Simulation summary

When the (010) facet of monoclinic La₂Co₂Ge₂N (C2/m, #12) (d_slab = 5.9 Å) is calculated with DFT (PBEsol), the surface energy σ is 1.6 J/m2.
When D023 MgAg₃ is calculated with DFT (r2SCAN), the volume is 17 Å³/atom. In experiments on MgAg3 (Pm-3m), the volume is 17.34 Å³/atom (diffraction).
We ran r²SCAN-L on a neutral B antisite on the Ru site (B_Ru) in tetragonal LaRuCoB₂ (I4̄m2, #119) (cell size N_atoms = 25) and found that its average DOS within approximately ±0.4 eV of the Fermi level is 0.532 states/eV per atom.
When the (100) surface of Sc2ZrIn (I4/mmm) (6.6 Å film) is calculated with hybrid DFT (HSE06), the work function is 3.3 eV.
We ran MS0 on a substitutional Co impurity at the Ta site (Co_Ta) in 211 MAX phase Ta₂AlC (1 of 16 replaced) and found that its average DOS within approximately ±0.4 eV of the Fermi level is 0.384 states/eV per atom.
When BAl4PAs4 (Cm) is calculated with DFT (r2SCAN), the volume is 21 Å³/atom.
We ran r²SCANh on cubic BaCaMgMoO₆ (F4̄3m, #216) and found that its volume is 12 Å³/atom.
When tetragonal GaGe₂Sb (I4̄2d, #122) is calculated with DFT (LDA), the average DOS within approximately ±0.2 eV of the Fermi level is 0.032 states/eV per atom.
When LaPdGe2Si (I4mm) is calculated with PET-OMAD-S (machine-learned potential), the formation energy per atom is -0.7 eV per atom.
When a substitutional Pt impurity at the Zn site (Pt_Zn) in chalcopyrite ZnSiP₂ (25% Pt doping) is calculated with LDA+U (remark: doubtful), the cell spin magnetic moment is 0.098 μB.
We ran DFT (r2SCAN) on a substitutional Lu impurity at the Y site (Lu_Y) in orthorhombic LaYO₃ (Pnma, #62) (1 of 8 replaced) and found that its lattice parameter along the a axis is 6.080 Å, its b-axis lattice constant is 8.508 Å, its lattice parameter c is 5.876 Å, its average nearest-neighbor distance at the 6-coordinate dopant site is 2.228 Å and its volumetric strain based on volume per atom is -0.515 %.
We ran HISS on the (110) surface of Heusler ScCu2Ga (Fm-3m) (8.6 Å film) (remark: doubtful: it includes the strain energy of another functional's geometry) and found that its surface energy σ is 1.6 J/m2.
When neutral H in an interstitial position (Hᵢ) in monoclinic In₃Ga₃AlSb₇ (Cm, #8) (vs. pure elements, 42 atoms/cell) is calculated with DFT (LDA) (remark: doubtful: it includes the strain energy of another functional's geometry), the formation energy is 0.8 eV.
We ran DFT (r2SCAN) on a neutral Sb monovacancy (V_Sb) (site 1 of 2) in monoclinic La₅YSb₆ (C2/m, #12) (cell size N_atoms = 36) and found that its average DOS within approximately ±0.4 eV of the Fermi level is 0.267 states/eV per atom.
We ran PET-OMat-S (machine-learned potential) on a substitutional Ag impurity at the Pd site (Ag_Pd) (next to 3 Ga, 4 Pd, 3 Sc and 1 Zr) in hexagonal ScZrPd₄Ga₂ (P6̄m2, #187) (1 of 16 replaced) and found that its ΔE_sub is 1.1 eV.
When monoclinic ordered PbSi₂.₅Ge₁.₅O₉ (Pm, #6) is calculated with DFT (r2SCAN), the formation energy per atom is -2.4 eV per atom.
We ran optB88-vdW on a substitutional Rh impurity at the Ir site (Rh_Ir) in tetragonal Mg₄IrZn (I4/m, #87) (1 of 10 replaced) and found that its average DOS within approximately ±0.4 eV of the Fermi level is 0.422 states/eV per atom.
When cubic AgS₂ (Pa3̄, #205) is calculated with DFT (PBEsol), the volume is 19 Å³/atom.
When In substituting for Ge (site 1 of 3) in La2Cu3MnGe4 (C222) (1 in 12) is calculated with HISS (remark: doubtful), the cell spin magnetic moment is 12.9 μB.
We ran AM05 on the (110) facet of tetragonal VMo₈ (I4/mmm, #139) (d_slab = 13.2 Å) and found that its work function is 4.2 eV.
We ran DFT (PBEsol) on a substitutional Sr impurity at the Ba site (Sr_Ba) in rhombohedral double perovskite Ba₂BiTaO₆ (1 of 8 replaced) and found that its ΔE_sub is 0.1 eV.
When orthorhombic Cu₃Ni₃Sb₂ (Fmmm, #69) is calculated with DFT (PBEsol), the average DOS within approximately ±0.4 eV of the Fermi level is 0.606 states/eV per atom.
We ran DFT (r2SCAN) on Cd substituting for Tl (site 1 of 2) in ScTl2SbTe4 (P2/m) (1 in 8) and found that its ΔE_sub is 0.7 eV.
When the (010) surface of Mg3SSe2 (Cc) (12.4 Å film) is calculated with DFT (r2SCAN), the surface energy σ is 0.6 J/m2.